rock-salt ScS (Fm-3m), +3% biaxial strain in the (111) plane / RPBE / density of states N(E) averaged over approximately EF ± 0.2 eV: 0.571 states/eV per atom / ⟨vF⟩: 6.645 10⁵ m/s / directionally averaged bare plasma frequency: 6.079 eV / Drude ħω_p (ab-plane component): 6.066 eV / Drude ħω_p (c-axis component): 6.103 eV / orientation-averaged ρλ product: 9.420 10⁻¹⁶ Ω m²
Ga₃BP₄ (P4̄3m, cubic) / PET-OMat-S (machine-learned potential) / polycrystalline P-wave velocity: 6.562 km/s / transverse wave speed cT in a polycrystalline solid: 3.877 km/s / Debye temperature derived from elastic moduli: 485.7 K
CsCl-type LiAg (Pm3̄m, cubic) / PET-OMat-S (machine-learned potential) / mean atomic volume: 16 Å3/atom; vs expt.: volume 15.90 Å³/atom (diffraction)
Hf₂Ge (I4/mcm, tetragonal), (001) biaxial strain, ε = -0.75% / DFT-r2SCAN / mean atomic volume: 19 Å3/atom
A15 trivanadium silicide, at a pressure of 6 GPa / DFT-PBE / mean atomic volume: 13 Å3/atom; vs expt.: V3Si (Pm-3n) at ambient pressure: volume 13.30 Å³/atom (diffraction)
trilithium antimonide (Fm3̄m, cubic), (001) biaxial strain, ε = +1.6% / DFT (LDA) / calculated Eg (direct): 2.556 eV; vs expt.: Li3Sb (Fm-3m): smallest direct gap 3.1 eV (film, optical)
Ga2NP (R3m), on the lattice of Al2NP / DFT-PBEsol / average nearest-neighbor distance: 2.043 Å / mean radius of the first coordination shell around the gallium site: 2.033 Å
AlHfC₂ (P6̄m2, hexagonal) / PET-OMat-S (machine-learned potential) / B0: 166 GPa
B₂AsSb (P4̄m2, tetragonal) / DFT-PBEsol / lattice parameter a: 3.531 Å / c-axis length: 5.017 Å / theoretical density: 5.794 g/cc / average nearest-neighbor distance: 2.138 Å / minimum first-shell distance around B: 2.108 Å / longest B–X distance (X = first-shell neighbor): 2.227 Å
Ti (P6/mmm), -0.5% biaxial strain in the (0001) plane / DFT-r2SCAN / lowest Γ-point phonon frequency excluding acoustic modes (imaginary reported as negative): 153.2 cm-1 / phonon-limited in-plane resistivity ρab at 300 K: 54.70 μΩ cm / phonon resistivity ρph parallel to c at T = 300 K: 53.24 μΩ cm / electron-phonon coupling constant λ: 0.397 / 300 K electron mean free path: 3.586 nm; vs expt.: unstrained Ti (P63/mmc): resistivity 45.35 μΩ cm (single crystal, in the basal plane, 273 K), resistivity 48 μΩ cm (single crystal, along c, 273 K), electron–phonon coupling constant 0.38 (by McMillan's formula, from Tc and Debye temperature, mu* = 0.13)
double perovskite barium magnesium tungstate (Fm3̄m, cubic) / DFT-r2SCAN / lattice parameter a: 8.114 Å / theoretical density: 7.196 g/cc / average nearest-neighbor distance: 2.142 Å; vs expt.: a = 8.134 Å (295 K, X-ray diffraction)
B1 lutetium monosulfide, (001) biaxial strain, ε = +1.5% / DFT-PBEsol / in-plane ρ0 × λ (⊥ c): 9.563 10⁻¹⁶ Ω m² / out-of-plane (c-axis) ρλ product: 9.026 10⁻¹⁶ Ω m² / energy difference ΔE with respect to the unstrained lattice: 7.709 meV atom⁻¹ / average in-plane stress (σxx + σyy)/2 (tensile > 0): 4.120 GPa
Nowotny–Juza lithium zinc nitride / HSE03 / calculated Eg (direct): 1.764 eV; vs expt.: band gap 1.98 eV (photoacoustic spectroscopy)
LaRu₂Si₂ (I4/mmm, tetragonal) / DFT-PBE (remark: doubtful: it includes the strain energy of another functional's geometry) / enthalpy of formation: -0.9 eV per atom
rock-salt hafnium(IV) carbide (Fm3̄m, cubic) / DFT-PBEsol / B0: 256 GPa; vs expt.: bulk modulus 241 GPa (298 K)
ZrWSi (P3m1, trigonal) / DFT-PBEsol / enthalpy of formation: 0.0 eV per atom
α-alane (aluminum trihydride) / GLLB-SC / calculated Eg (direct): 5.713 eV; vs expt.: optical gap 3.72 eV (powder, UV-vis diffuse reflectance absorption edge)
rock-salt BaS (Fm-3m), -2% biaxial strain in the (001) plane / GW (G₀W₀@PBE) / calculated bandgap: 3.4 eV; vs expt.: unstrained BaS (rock salt, Fm-3m): band gap 3.8 eV (indirect)
H-phase Ti₂AlN, (0001) biaxial strain, ε = +1.2% / DFT-PBEsol / resistivity ρ at 300 K: 18 μΩ cm; vs expt.: unstrained Ti2AlN (P63/mmc): resistivity 25 μΩ cm (ceramic)
ScCu (Pm3̄m, cubic), keeping the ScAu lattice / DFT-PBEsol / density of states N(E) averaged over approximately EF ± 0.2 eV: 0.772 states/eV per atom / ⟨vF⟩: 4.415 10⁵ m/s / isotropic Young's modulus in the Voigt–Reuss–Hill (VRH) scheme: 84.84 GPa / elastic tensor component C11: 96.43 GPa / elastic tensor component C12: 32.31 GPa / elastic tensor component C44: 35.89 GPa
nickel monoantimonide (P6₃/mmc, hexagonal), keeping the NiAs lattice / DFT-PBEsol / average nearest-neighbor distance: 2.419 Å / Sb-site bond length averaged over the 6 nearest neighbours: 2.419 Å
CoAgAl₂ (Fm3̄m, cubic) / DFT-PBE / lowest Γ-point phonon frequency excluding acoustic modes (imaginary reported as negative): 123.2 cm-1
AuIn2 (Fm-3m) / RPBE (remark: without LO-TO splitting) / highest Γ-point phonon frequency: 108 cm-1
tetragonal hafnium(II) hydride / DFT (LDA) / density of states N(E) averaged over approximately EF ± 0.2 eV: 0.164 states/eV per atom / ⟨vF⟩: 5.136 10⁵ m/s / G_VRH: 37.61 GPa / isotropic Young's modulus in the Voigt–Reuss–Hill (VRH) scheme: 104.8 GPa / elastic tensor component C11: 271.1 GPa / elastic tensor component C12: 116.5 GPa